As measured, SrAl4O7 (C2/c) has a volume of 13.03 Å³/atom (diffraction). SrAl4O7 [C2/c] was studied in SCAN+rVV10, where its average volume per atom equals 13.0 Å³ per atom.
Within DFT-PBEsol, Mg2Hg2SSe3 [P3m1] (-2% biaxial strain in the (10-10) plane) is found to have an average volume per atom of 26.1 Å³ per atom.